First-principles data

Ga1 O6 Sr2 Ta1 [I4/m], substitutional Cl on the O site (Cl_O) (6-fold site), 1 of 24 replaced by DFT-PBE -> substitution energy 5.3 eV
CaCu5-type LaCu5 [P6/mmm] by WC -> density of states within about 0.4 eV of the Fermi level 0.622 states/eV per atom
Co1 Fe1 Ni1 [P3m1], (11-20) facet, film 3.7 angstroms in thickness by DFT-r2SCAN -> net magnetic moment 1.9 μB/atom
Mg1 O3 Ti1 [P4mm] by DFT-PBEsol -> volume 12 Å³/atom; vs measured: Mg1 O3 Ti1 (R-3): volume = 10.26 Å³/atom (diffraction)
CuAu-ordered In0.5Ga0.5Sb by PET-MAD-S 1.6+D3(BJ) (machine-learned potential) -> volume 31 Å³/atom
Hf1 N3 Zr2 [Pmmn] by DFT-PBE -> volume 12 Å³/atom
double perovskite Sr2ZnWO6 [P21/c], (010) facet, film 11.2 angstroms in thickness by DFT-PBEsol -> ionization energy 6.1 eV
antifluorite Li2O, (311) facet, film 12.6 angstroms in thickness by DFT-r2SCAN (remark: doubtful: it includes the strain energy of another functional's geometry) -> surface energy 1.7 J/m2
ordered NaZn0.5Hg0.5H3 [Fm-3m] by DFT (LDA) -> density of states within about 0.4 eV of the Fermi level 0.107 states/eV per atom
Cd3 Pb9 S5 Se1 Te6 [Cm] by DFT-r2SCAN -> hole mass (harmonic mean over directions) 0.394 m_e, energy of mixing from Pb3CdSe2Te2 and Pb3CdS2Te2 in the R-3m structure 0.957 meV/atom
Al4 Cu1 Ru1 [R-3m], substitutional Sn on the Al site (Sn_Al) (10-fold site), 1 of 16 replaced by DFT-r2SCAN -> density of states within about 0.4 eV of the Fermi level 0.364 states/eV per atom
Nb1 O4 Ti1 [Cmmm], (010) facet, film 10.2 angstroms in thickness by DFT-r2SCAN -> theoretical band gap 0.0 eV
C7 Nb2 Ta5 [C2/m] by revTPSS -> density of states within about 0.4 eV of the Fermi level 0.325 states/eV per atom
3R-NbS2 [R3m] by r2SCAN+D3(BJ) -> density of states within about 0.2 eV of the Fermi level 0.920 states/eV per atom, mean Fermi velocity 2.192 10⁵ m/s
O5 Ta2 [Pmmn], (010) facet, film 6.5 angstroms in thickness by DFT-PBE -> ionization energy 5.3 eV
rutile HfO2 [P42/mnm], N substituting for O, 1 in 16 by DFT-PBEsol (remark: doubtful) -> largest spin moment on one atom 0.258 μB
C3 Ta2 Zr1 [P-3m1], (10-10) facet, film 11.0 angstroms in thickness by MACE-MPA-0 (machine-learned potential) -> surface energy 3.4 J/m2
L12 Ni3Fe, neutral B interstitial defect (B_i), supercell of 32 atoms by DFT-PBE -> density of states within about 0.4 eV of the Fermi level 0.881 states/eV per atom, spin polarisation near the Fermi level -58.84 %, largest spin moment on one atom 2.943 μB
N2 Sc1 Y1 [P4/mmm] by WC (remark: doubtful: it includes the strain energy of another functional's geometry) -> formation energy -2.1 eV/atom
ordered Co2Hf0.5Zr0.5Si2 [P4/mmm], substitutional Al on the Co site (Al_Co), doped with 25% aluminum by DFT-r2SCAN -> density of states within about 0.4 eV of the Fermi level 0.366 states/eV per atom
Si1 Ti1 [Cmmm], neutral vacant Si site (Va_Si), supercell size: 32 atoms, chemical potential limit: Ti-rich by MACE-MPA-0 (machine-learned potential) -> formation energy 0.7 eV
Sr2HfTiO6 [I4/m], (100) surface, 5.7 Å film by DFT-PBE -> mean distance to the nearest neighbour 2.021 Å, distance between the film's outermost nuclei 4.777 Å, shortest distance between two atoms 1.772 Å
C1 Hf2 N2 Ti1 [P-3m1], neutral vacant N site (Va_N), supercell of 24 atoms by DFT-PBE -> mean outward shift of the defect site's first shell of neighbours 0.073 Å, largest shift of a host atom 0.109 Å
Al2 Ni1 [I4/mmm], substitutional Ge on the Al site (Ge_Al), 1 of 18 replaced by DFT-PBEsol -> substitution energy 0.7 eV